Compound, Space group, Method, Calculated energy band gap [eV], lab value
β-pyrochlore Os2KO6, -, vdW-DF-cx, 0.00, "band gap 0 eV (β-pyrochlore, a metal, no gap)"
β-K3AlF6, I4/m, HSE06 hybrid DFT, 8.70, -
monoclinic Ag2Te, -, B3LYP, 0.43, band gap 0.01 eV (absorption derived from THz-to-UV reflectivity)
chromium silicide Cr3Si, "Pm-3n, #223", HSEsol, 0.00, "band gap 0 eV (A15, metallic, no gap)"